DFT results

Crystal & Symmetry & Case & Method & Remark & Result & experimental value \\
\hline
monoclinic Sc$_2$LaBiO$_6$ & Cc & - & r2SCAN & - & mean electronic relative permittivity 5.002; long-wavelength refractive index (mean over directions) 2.237 & - \\
triclinic ordered BaSn$_{0.25}$Ge$_{0.75}$O$_3$ & P1 & - & r2SCAN & - & mean electronic relative permittivity 3.169; long-wavelength refractive index (mean over directions) 1.780 & - \\
orthorhombic CaMg$_2$S$_3$ & Immm & - & r2SCAN & - & mean electronic relative permittivity 4.859; long-wavelength refractive index (mean over directions) 2.204 & - \\
tetragonal SnO$_2$ & P4$_2$/nmc & - & r²SCAN+D3(BJ) & - & mean electronic relative permittivity 4.711; long-wavelength refractive index (mean over directions) 2.171 & SnO2 (P42/mnm): electronic permittivity = 4.05 (average over crystal directions), refractive index = 2 (at 589 nm) \\
rhombohedral SrAlInSnO$_6$ & R3 & -1% equibiaxial strain in (11$\bar{2}$0) & r²SCAN+D3(BJ) & - & mean electronic relative permittivity 3.214; long-wavelength refractive index (mean over directions) 1.793 & - \\
rhombohedral Al$_3$PO$_7$ & R3m & - & BLYP & - & mean electronic relative permittivity 2.839; long-wavelength refractive index (mean over directions) 1.685; birefringence (extraordinary less ordinary index) -0.010 & - \\
monoclinic ordered Ca$_2$Al$_{1.5}$Ga$_{0.5}$O$_5$ & C2/m & - & PBEsol & - & mean electronic relative permittivity 3.547; long-wavelength refractive index (mean over directions) 1.883 & - \\
Sc4Se3STe2 & C2 & - & r²SCAN+D3(BJ) & - & mean electronic relative permittivity 9.359; long-wavelength refractive index (mean over directions) 3.059 & - \\
hexagonal ordered Mg$_{0.5}$Hg$_{0.5}$I & P6$_3$/mmc & - & PBEsol & - & mean electronic relative permittivity 3.853; long-wavelength refractive index (mean over directions) 1.963; birefringence (extraordinary less ordinary index) -0.161 & - \\
monoclinic ordered K$_{0.25}$Na$_{0.75}$CN & Pm & - & PBEsol & - & mean electronic relative permittivity 1.671; long-wavelength refractive index (mean over directions) 1.293 & - \\
cubic Cs$_2$GeCl$_6$ & Fm$\bar{3}$m & - & PBEsol & - & mean electronic relative permittivity 2.994; long-wavelength refractive index (mean over directions) 1.730; birefringence (extraordinary less ordinary index) 0.000 & refractive index = 1.68 (I1_1, at 589 nm) \\
rhombohedral CaGeSe$_2$ & R$\bar{3}$m & - & PBEsol & doubtful & mean electronic relative permittivity 10.77; long-wavelength refractive index (mean over directions) 3.282 & - \\
Cs$_2$AgBiCl$_6$ double perovskite & Fm$\bar{3}$m & - & PBEsol & - & mean electronic relative permittivity 4.471; long-wavelength refractive index (mean over directions) 2.114; birefringence (extraordinary less ordinary index) 0.000 & - \\
LaLu3S4F4 & Imm2 & - & PBEsol & - & mean electronic relative permittivity 6.007; long-wavelength refractive index (mean over directions) 2.451 & - \\
cubic MgBe$_3$Se$_4$ & P$\bar{4}$3m & - & PBEsol & - & mean electronic relative permittivity 5.793; mean lattice thermal conductivity at 300 K 27.45 W/(m K); mean lattice thermal conductivity at 300 K with a single isotope of each element 32.17 W/(m K); long-wavelength refractive index (mean over directions) 2.407; birefringence (extraordinary less ordinary index) 0.000 & - \\
K2ScH5 & P4/mmm & - & BLYP & - & mean electronic relative permittivity 2.734; long-wavelength refractive index (mean over directions) 1.654; birefringence (extraordinary less ordinary index) 0.125 & - \\
triclinic InBi$_2$AsTa$_4$O$_{16}$ & P1 & - & PBEsol & - & mean electronic relative permittivity 5.937; long-wavelength refractive index (mean over directions) 2.437 & - \\
tetragonal BSb & P4$_2$/mnm & - & PBEsol & doubtful & mean electronic relative permittivity 10.92; long-wavelength refractive index (mean over directions) 3.304 & - \\
orthorhombic Mg$_2$InSbN$_4$ & Pmn2$_1$ & - & r²SCAN+D3(BJ) & - & mean electronic relative permittivity 5.464; long-wavelength refractive index (mean over directions) 2.337 & - \\
Al3P2Sb & Imm2 & - & GAM & doubtful & mean electronic relative permittivity 8.850; long-wavelength refractive index (mean over directions) 2.975 & - \\
trigonal Al$_6$P$_2$AsSb$_3$ & P3m1 & - & r²SCAN+D3(BJ) & doubtful & mean electronic relative permittivity 8.984; long-wavelength refractive index (mean over directions) 2.997 & - \\
YSc2AlO6 & R3 & - & r²SCAN+D3(BJ)-ATM & - & mean electronic relative permittivity 3.823; long-wavelength refractive index (mean over directions) 1.955; birefringence (extraordinary less ordinary index) -0.058 & - \\
rhombohedral BiInS$_3$ & R$\bar{3}$ & - & PBEsol & - & mean electronic relative permittivity 11.49; long-wavelength refractive index (mean over directions) 3.390 & - \\
monoclinic Rb$_2$K$_2$AuICl$_2$ & P2/m & - & PBEsol & - & mean electronic relative permittivity 2.912; long-wavelength refractive index (mean over directions) 1.706 & - \\